Simulation summary

In experiments on bulk Sb2SeTe2 (alloy, R-3m), the band gap is 0.38 eV (4.2 K, infrared transmission). We ran r2SCAN+rVV10 on a 2D sheet of Sb$_2$SeTe$_2$ (space group R$\bar{3}$m, #166) (N = 3 layers) and found that its calculated minimum direct band gap is 0.507 eV.
We ran PBE0@PBE on the (11-20) surface of Zn2PI (space group P3m1) (6.0 Å film) and found that its calculated minimum direct band gap is 3.718 eV.
When a 2D sheet of In$_3$AlGa$_2$S$_3$Se$_3$ (space group Cm, #8) (N = 2 layers) is calculated with PBE0@PBE, the calculated minimum direct band gap is 2.730 eV.
We ran HSE06@PBE on the (010) face of monoclinic NaOH (15.2 Å thick film) and found that its calculated minimum direct band gap is 4.260 eV.